Sn₄Ta₄TeSe₃ (space group I4mm), +2% (001) biaxial strain, out-of-plane dimension fixed; HSE06+D3(BJ); calculated bandgap 0.0 eV
C₅H₃I₂N (space group Fmm2); rVV10; calculated bandgap 2.6 eV
TiCo3Pd5 (space group Imm2); PBEsol+DMFT; calculated bandgap 0.0 eV
CaSnTe₂ (space group P4/mmm); HSE06 (remark: doubtful); calculated bandgap 0.5 eV
silicon diselenide (space group P3̄m1), (0001) biaxial strain, ε = +0.75%; LDA (VWN); calculated bandgap 0.4 eV [experiment: unstrained SiSe2 (phase not stated): band gap = 2.4 eV]
gupeiite (triiron silicide), under uniaxial strain of -1.5% in the [111] direction; HSE06; calculated bandgap 0.0 eV [experiment: unstrained Fe3Si (Fm-3m): band gap = 0 eV (metallic, no gap)]
ZrRuIr₂ (space group P4/mmm); PBEsol+DMFT; calculated bandgap 0.0 eV
C₄Cl₄S₃ (space group P1̄), under an applied pressure of 3 GPa; GLLB-SC; calculated bandgap 2.9 eV
CoCl2 (space group Fm-3m); M08-SO (remark: not the ground state); calculated bandgap 6.7 eV [experiment: CoCl2 (R-3m): optical gap = 3.35 eV (single crystal, charge-transfer absorption edge)]
Sr₄CuO₅ (space group I4/m); HSE06; calculated bandgap 2.4 eV
LaBiGeN2O2 (space group P3m1); HSE06; calculated bandgap 2.0 eV
Cs₂Ca₂PAs (space group P4mm), constrained to the Cs₂Sr₂PAs lattice; HSE06; calculated bandgap 1.8 eV
Ir2NiAg3 (space group C2/m); LDA; calculated bandgap 0.0 eV
ramsdellite titanium dioxide (space group Pnma), under uniaxial strain of -1.5% in the [010] direction; HSE06; calculated bandgap 4.2 eV [experiment: unstrained TiO2 (phase not stated): band gap = 3.0 eV (bulk)]
layered lithium chromium oxide; r2SCAN (remark: not the ground state); calculated bandgap 2.2 eV
TaAg₃ (space group P6̄m2); r2SCAN; calculated bandgap 0.0 eV